15R-ZnS [R3m, no. 160] by PET-OMAD-S (machine-learned potential) => cell volume per atom 19.2 Å3/atom; vs lab value: volume 19.85 Å³/atom (15-layer polytype, diffraction)
GaScIn2O6 [R3, no. 146] by MACE-MPA-0 (machine-learned potential) => cell volume per atom 12.1 Å3/atom
Sc5AlN6 [C2/m] by SevenNet-0 (machine-learned potential) => cell volume per atom 11.0 Å3/atom
BaPtSb [P-6m2, no. 187] by PBEsol => cell volume per atom 29.0 Å3/atom
Sr2AlGaSi2H2 [Pm] by PBEsol => cell volume per atom 18.3 Å3/atom
Sn2SbBr [R-3m, no. 166] by LDA => cell volume per atom 29.7 Å3/atom
Li2CaAg3 [P-3m1, no. 164] by PBE => cell volume per atom 20.2 Å3/atom
spinel Co3S4 by r²SCAN => cell volume per atom 14.2 Å3/atom; vs lab value: volume 14.91 Å³/atom (diffraction)
BaSrCl4 [P4/mmm] by PBEsol => cell volume per atom 29.5 Å3/atom
CeNi2GaP [Fmm2, no. 42] by PBEsol => cell volume per atom 15.1 Å3/atom
Ga2NAs [Pmn2_1, no. 31] by PBEsol => cell volume per atom 16.2 Å3/atom
KAuS [Cmcm, no. 63] by PET-OMAD-S (machine-learned potential) => cell volume per atom 26.9 Å3/atom; vs lab value: volume 26.89 Å³/atom (diffraction)
HfTiZr2O8 [C222, no. 21] by vdW-DF2 => cell volume per atom 14.4 Å3/atom
ordered TiSi0.5Ge0.5 [P2_1/m, no. 11] by PET-MAD-S 1.6 (machine-learned potential) => cell volume per atom 15.4 Å3/atom
Ba4Zr3TiO12 [Im-3m, no. 229] by PET-MAD-S 1.6+D3(BJ) (machine-learned potential) => cell volume per atom 14.2 Å3/atom
W4As4I3Br [Pm, no. 6] by r²SCAN+D3(BJ) => cell volume per atom 22.7 Å3/atom